Computed values

compound	space group	system	functional	remark	result	experiment
Co₆ZrVGe₅	P6̄m2	-	PBEsol	-	density ρ 8.645 g cm⁻³; average nearest-neighbor distance 2.444 Å; a 4.936 Å; lattice parameter c 7.820 Å; average V-site bond length (6 nearest neighbors) 2.424 Å	-
RuGe	P6₃/mmc	initial structure: wurtzite	r2SCAN	-	cell volume per atom 18.3 A^3/atom	-
AgScSe2	I41/amd	+2% uniaxial strain along [110]	PBE	-	elastic strain energy 1.542 meV per atom; uniaxial tensile stress (negative in compression) 1.114 GPa	-
TiS2	P-3m1	on the lattice of SnS2	HSE06	-	theoretical energy band gap 1.06 eV	unstrained TiS2 (P-3m1): band gap 0.2 eV (approximate, degenerate semiconductor)
silicon carbide	P3m1	+3% uniaxial deformation along [0001], cell otherwise fixed	RPBE	-	harmonic average of the effective mass of holes over crystal directions 0.604 m0	unstrained SiC (alpha, wurtzite, P63mc): hole mass 1 m_e (300 K)
Cd₂SSe	P6₃mc	in the Hg₂SSe lattice	SevenNet-l3i5 (machine-learned potential)	-	lowest optical-branch frequency at the BZ center (negative for an imaginary mode) 30.75 cm^-1	-
A-type lanthanum oxide	-	(0001) plane strained biaxially by -0.5%	PBE	without LO-TO splitting	highest phonon wavenumber at q = 0 (without LO–TO splitting) 427 cm^-1	unstrained La2O3 (P-3m1): highest zone-centre phonon 408 cm⁻¹ (single crystal, Raman spectroscopy)
TiGe	P6₃mc	in the SnGe lattice	LDA	-	elastic stiffness constant C11 40.75 GPa; elastic stiffness constant C12 24.77 GPa; elastic stiffness constant C13 27.19 GPa; elastic stiffness constant C33 13.29 GPa; elastic stiffness constant C44 10.68 GPa	-